LiMgAuSn (F-43m) by DFT-PBEsol => volume 18.0 Å³/atom; vs measured: volume = 16.89 Å³/atom (diffraction)
CdZnTe2 (R3m), at 0.5 GPa by DFT-PBEsol => volume 30.5 Å³/atom
antiperovskite Ca3SbN, -1% uniaxial strain along [110] by PET-OMat-S (machine-learned potential) => volume 23.0 Å³/atom; vs measured: unstrained Ca3SbN (Pm-3m): volume = 22.87 Å³/atom (diffraction)
rhombohedral NBT (R3) by MACE-MPA-0 (machine-learned potential) => volume 12.1 Å³/atom